Benchmark for alpha-K2Hg3Sn2S8

### Volume
| source | value | notes |
|---|---|---|
| DFT (LDA) | 25.58 Å³/atom | calculated |
| SCAN | 28.07 Å³/atom | calculated |
| DFT-PBE | 29.97 Å³/atom | calculated |
| HSEsol | 27.36 Å³/atom | calculated |
| revPBE | 32.71 Å³/atom | calculated |
| PBE+D3 | 27.19 Å³/atom | calculated |
| PBE0 | 29.06 Å³/atom | calculated |
| DFT-r2SCAN | 28.29 Å³/atom | calculated |
| vdW-DF3-opt2 | 27.24 Å³/atom | calculated |
| DFT-PBEsol | 27.34 Å³/atom | calculated |
| optB86b-vdW | 27.33 Å³/atom | calculated |
| r2SCAN+D4 | 27.5 Å³/atom | calculated |
| B3LYP | 31.45 Å³/atom | calculated |
| DFT-HSE06 | 29.14 Å³/atom | calculated |
| lab | 27.20 Å³/atom | 293 K, diffraction |

### Band gap
| source | value | notes |
|---|---|---|
| DD-r2SCANH with spin-orbit coupling, on the r2SCAN+rVV10 structure | 2.69 eV | calculated |
| B3LYP | 2.70 eV | calculated |
| DFT-r2SCAN | 1.70 eV | calculated |
| PBE0 | 3.09 eV | calculated |
| DFT-PBEsol | 1.29 eV | calculated |
| DD-RSH-CAM with spin-orbit coupling, on the r2SCAN+rVV10 structure | 2.80 eV | calculated |
| PBEsol-1/2, on the r2SCAN+rVV10 structure | 2.27 eV | calculated |
| DFT (LDA) | 1.07 eV | calculated |
| r2SCAN+rVV10, corrected for spin-orbit coupling | 1.54 eV | calculated |
| LAK | 1.78 eV | calculated |
| DFT-HSE06 | 2.42 eV | calculated |
| r2SCAN0 | 3.24 eV | calculated |
| RPBE | 1.68 eV | calculated |
| rVV10 | 0.95 eV | calculated |
| lab | 2.39 eV | α, orthorhombic |
| lab | 2.4 eV | α, orthorhombic |

### Density
| source | value | notes |
|---|---|---|
| r2SCAN+rVV10 | 4.8 g/cm³ | calculated |
| lab | 4.816 g/cm³ | α, orthorhombic, X-ray density |